First-principles data

When O20 P4 Pb1 Pr6 in No. 2 is calculated with HSE06 hybrid DFT, the high-frequency dielectric constant ε$_∞$ is 3.39, the wavenumber of the lowest optical phonon at the Γ point is 31 cm-1 and the highest zone-centre phonon wavenumber with the longitudinal-optical (LO) correction is 1173 cm-1.
When TlSr2RuO6 in P21/c is calculated with HSE06 hybrid DFT, the calculated E$_g$^dir is 2.12 eV.
When orthorhombic LaYO3 in Pnma is calculated with PBEsol ΔSCF, scaled to measurement, the est. first 4f-to-5d transition energy of Ce(III) in absorption is 3.81 eV.
When Cu2MgGeSe4 in I-42m is calculated with HSE06 hybrid DFT, the calculated energy gap is 1.22 eV.
We ran r²SCAN+rVV10 on Mg2 Na2 O1 S2 in No. 139 and found that its magnetic moment is 0.00 μB per atom.
When La1 Mg1 O4 Y1 in No. 62 is calculated with r2SCAN meta-GGA, the ρ is 5.74 g cm⁻³, the signed distance to the hull of all other phases (positive above) is 158 meV atom⁻¹ and the cohesive energy is 6.41 eV/atom.
We ran a search for hops corrected in HSE06 (with a learned potential, which alone relaxed some or all structures) on Ca3 Mn8 O16 Sr1 in No. 11 and found that its HSE06 migration energy for vacancy-mediated Ca diffusion along the most favorable pathway is 1.74 eV.
When the (010) Al4 As4 Mg1 Te1 surface in No. 29 is calculated with r²SCAN+rVV10, the specific surface energy is 0.41 J/m^2.
When Ac1 N1 O2 Zr1 in No. 33 is calculated with r2SCAN meta-GGA, the atomic volume is 14.8 Å³ per atom.
We ran HSE06 hybrid DFT on K1 P5 Si25 in No. 44 and found that its calculated energy gap is 0.62 eV.
When Ca1 Cu1 Li1 S4 Sn1 in No. 82 is calculated with r²SCAN+rVV10, the K$_0$ is 35 GPa.
When Lu2 O6 W1 in No. 13 (NSP calculation) is calculated with HSE06 hybrid DFT, the calculated energy gap is 4.81 eV.
We ran r2SCAN meta-GGA on monoclinic Sr$_2$ScSbO$_6$ and found that its magnetic moment is 0.00 μB per atom.
We ran r2SCAN meta-GGA on the (1$\bar{1}$1) Mg5 O15 Sb4 surface in No. 1 (remark: may be polar) and found that its specific surface energy is 1.49 J/m^2.
When the (21$\bar{3}$0) O7 Si2 Tl6 surface in No. 147 is calculated with r2SCAN meta-GGA, the specific surface energy is 0.20 J/m^2.
When As1 Nb1 O5 in No. 2 is calculated with r2SCAN meta-GGA, the magnetic moment is 0.00 μB per atom.
We ran HSE06 hybrid DFT on O7 Pt2 Tm2 in No. 227 (remark: 4f levels left out) and found that its calculated energy gap is 3.33 eV.
We ran r2SCAN meta-GGA on As3 Cu1 Si3 Sn1 in No. 8 and found that its formation energy is 0.07 eV/atom.
We ran HSE06 hybrid DFT on Al1 Ru2 Zr1 in No. 225 and found that its atomic volume is 15.1 Å³ per atom.
When Ir2 Ta1 in No. 62 (NSP calculation) is calculated with r2SCAN meta-GGA, the formation energy is -0.68 eV/atom.
We ran r2SCAN meta-GGA on Al28 Mg1 O42 in No. 143 and found that its atomic volume is 8.8 Å³ per atom.
When Cu15Al16Si4O40 in Cm is calculated with r²SCAN+U+rVV10, the energy barrier for interlayer sliding is 1.38 meV/Å² and the interlayer slip barrier (harder-to-shear interface if there are two) is 1.38 meV/Å².
When K4 S2 Se2 Si1 in No. 18 is calculated with HSE06 hybrid DFT, the calculated energy gap is 3.53 eV.
We ran r2SCAN meta-GGA on Cu4 V3 in No. 139 and found that its magnetic moment is 0.00 μB per atom.